Simulation summary

At the LAK level, substitutional arsenic (AsGe) in germanium-IV (1 out of 32) shows a density of states N(E) averaged over approximately E_F ± 0.4 eV of 0.205 states/eV per atom.
At the optB88-vdW level, GeSe2 in Fdd2 (remark: doubtful: it includes the strain energy of another functional's geometry) shows a ΔH_f of -0.2 eV atom⁻¹. In experiments on GeSe2 (phase not stated), the formation enthalpy is -90 kJ/mol (298 K).
At the DFT-LDA level, a sheet of TaSnS4 in P2/m (number of layers: 1) shows a density of states N(E) averaged over approximately E_F ± 0.2 eV of 0.413 states/eV per atom.
At the DFT-LDA level, a sheet of MoSSe in Cm (1 layer) (remark: doubtful) shows a hole conductivity effective mass (directional harmonic mean) of 0.589 m_0.
At the GGA-PBE level, antimony replacing silicon (SbSi) (6-fold site) in PdNiSi2 in P21/m (1 out of 16) shows a density of states N(E) averaged over approximately E_F ± 0.4 eV of 0.341 states/eV per atom.
According to GGA-PBEsol, face-centered cubic titanium(001) (16.2 Å slab) has an E_vac − E_F of 4.2 eV. In experiments on Ti (P63/mmc), the work function is 4.09 eV (thermionic emission).
At the rVV10 level, a sheet of vanadyl molybdate in P4/n (number of layers: 1) shows a net spin moment of 0.1 μB/atom.
At the GGA-PBE level, NaCl-type tin(II) telluride(001) (16.0 Å slab) shows a surface energy σ of 0.2 J m-2.
According to MACE-MPA-0 (machine-learned potential), the (010) surface of TaW in Imma (6.8 Å film) has a surface energy σ of 2.9 J m-2.
At the GGA-PBEsol level, Mg3Sb2 in P-3m1 shows a lattice constant a of 4.556 angstrom and a lattice parameter c of 7.182 angstrom. Experiment gives Mg3Sb2 (P-3m1) a = 4.54, c = 7.23 Å (trigonal).
According to MACE-MPA-0+D3(BJ) (machine-learned potential), ordered Mg0.5Cd0.5Ga2O4 in F-43m has a ΔH_f of -2.1 eV atom⁻¹.
According to GGA-PBE, W substituting for Mo in MoGeSi in I4mm (1 in 9) has a density of states N(E) averaged over approximately E_F ± 0.4 eV of 0.180 states/eV per atom.
According to PBE+D3(BJ), lithium gallium sulfide in C2 has a highest phonon frequency at q = 0 for the cell used in the calculation of 492.2 1/cm.
According to AM05, ordered W0.8Mo0.2(0001) in R-3m (9.1 Å slab) has a calculated energy gap of 0.0 eV.
At the SevenNet-l3i5 (machine-learned potential) level, VWSi4(110) in C2/m (8.9 Å slab) shows a surface energy σ of 1.8 J m-2.
At the SevenNet-0 (machine-learned potential) level, silver gallium oxide(11-20) in P3m1 (9.4 Å slab) shows a surface energy σ of 0.0 J m-2.
According to GGA-PBE, Ge substituting for Bi in ScBiAl2O6 in R3 (1 in 4) has a total spin magnetic moment of the cell of 0.999 μB and a maximum site-projected spin moment of 0.287 μB.
According to HSE06@PBE, a sheet of ordered In0.5Ga0.5S0.5Se0.5 in P63mc (2 ML) has a calculated energy gap of 2.0 eV.
According to DFT-LDA, cadmium replacing aluminum (CdAl) (next to 4 P) in ordered AlP0.75As0.25 in Amm2 (-1.2% biaxial strain in the (001) plane, 1/16 doping) has a lattice constant a of 3.838 angstrom, a lattice parameter b of 7.675 angstrom, a lattice parameter c of 11.24 angstrom, a mean distance between the dopant and its 4 nearest neighbours of 2.507 angstrom and a change in average atomic volume of 1.117 %.
According to HSE06@PBE, the (100) surface of Ga2AlPAs2 in I-4m2 (7.9 Å film) has a calculated energy gap of 1.8 eV.
At the HSE06@PBE level, ordered ZnS0.5Te0.5 in R3m shows a calculated energy gap of 1.1 eV. Experiment gives ZnS0.5Te0.5 (alloy) a band gap of 2.36 eV.
At the GGA-PBEsol level, the (010) surface of Pt2Mo-type VNi2 in Immm (7.1 Å film) shows an E_vac − E_F of 4.1 eV.
At the PBEsol+D3(BJ) level, a sheet of ordered In0.5Ga0.5Se in R3m (4 ML) shows a calculated lowest direct bandgap of 0.688 eV.
According to HSE, ordered Ge0.25Si0.75(001) in Cmcm (7.8 Å layer with hydrogen surface passivation) has a calculated lowest direct bandgap of 1.909 eV.
At the revPBE level, magnesium metagermanate in C2/m shows a conduction-band effective mass of 0.30 m_0.
At the DFT-LDA level, LiAgAu2 in F222 shows an average volume per atom of 15 Å^3/atom.
At the DFT-LDA level, selenium replacing phosphorus (SeP) in NbAsP in C2/m (1 out of 12) shows a density of states N(E) averaged over approximately E_F ± 0.4 eV of 0.186 states/eV per atom.
At the GGA-PBEsol level, Mo3CP2 in R32 shows a K_0 of 268 GPa.
According to GGA-PBEsol, a neutral gallium monovacancy (VGa) in LuGa3 in Pm-3m (supercell of 32 atoms, under lutetium-rich conditions) has a ΔE_f of 0.5 eV.
At the GGA-PBEsol level, dicobalt boride in I4/mcm shows a lattice constant a of 4.904 angstrom and a lattice parameter c of 4.189 angstrom. In experiments on it, a = 5.014, c = 4.219 Å (Guinier powder XRD).
At the HSE level, wurtzite aluminum arsenide(11-20) in P63mc (8.0 Å slab) shows an E_vac − E_CBM of 3.6 eV. As measured, AlAs (zincblende, F-43m) has an electron affinity of 3.5 eV (298 K).
At the PBE+D3(BJ) level, a sheet of CdI2-type magnesium bromide (2 ML) shows a cleavage energy of 0.2 J m-2.